Simulation summary

| Crystal | Symmetry | Case | Functional | Result | measured |
|---|---|---|---|---|---|
| Ba2SrMoO6 (barium strontium molybdenum oxide) | P2_1/c | species: CO2 | r²SCAN | energy released on CO2 uptake 2.34 eV per molecule; first-step CO2 uptake by mass 15.9 % | - |
| Tm2O3 (thulium oxide) | C2/m | - | HSE | volume per atom 12.9 Å3/atom | Tm2O3 (Ia-3): volume = 14.43 Å³/atom (diffraction) |
| RuReBr2Cl4 | C2/m | - | r²SCAN | net magnetic moment μ 0.00 Bohr magnetons per atom | - |
| V2BeP (vanadium beryllium phosphide) | Amm2 | non-spin-polarized | r²SCAN | bulk modulus 198 GPa | - |
| ZrO2 (zirconium oxide) | C2/m | - | GGA-PBE | net magnetic moment μ 0.00 Bohr magnetons per atom | - |
| GeS2 | P4_2/nmc | - | DD-r2SCANH with spin-orbit coupling | calculated band gap E_g 2.71 eV | GeS2 (phase not stated): band gap = 3.4 eV |
| Ba2CrMoO6 (barium chromium molybdenum oxide) | I4/mmm | - | r2SCAN+U | D_calc 6.67 g/cm³ | - |
| Cr3NiB6 (chromium nickel boride) | Amm2 | - | r²SCAN | largest atomic magnetic moment 1.90 μ_B; J_s 0.32 T; magnitude of the spin polarisation P at the Fermi energy 7 % | - |
| Ag2Se (silver selenide) | P2_1/c | - | r²SCAN | E_f -0.12 eV per atom | Ag2Se (P212121): formation enthalpy = -43 kJ/mol (298 K, thermochemical tables) |
| BaSrNp2O6 (barium strontium neptunium oxide) | Cmmm | - | r²SCAN | volume per atom 16.6 Å3/atom | - |
| BaPtF4 (barium platinum fluoride) | I4/mcm | - | r²SCAN | E_f -2.72 eV per atom | - |
| CdZnS2 (cadmium zinc sulfide) | P-4m2 | - | HSE | calculated direct gap E_g^dir 2.59 eV | - |
| Cs2SeBr6 | Fm-3m | - | rev-vdW-DF2 | E_f -1.02 eV per atom | - |
| Fe3CrO6 | Cmc21 | transition: Curie | r2SCAN+U fit to orders | θ_CW (fit to energies of magnetic configurations) -1076 K | - |
| RbGaSb2 (rubidium gallium antimonide) | P4_2/ncm | - | r2SCAN+rVV10 | D_calc 4.69 g/cm³; cohesive energy per atom 2.77 eV per atom | - |
| PbHfS3 (lead hafnium sulfide) | Pnma | - | LDA | E_f -1.19 eV per atom | - |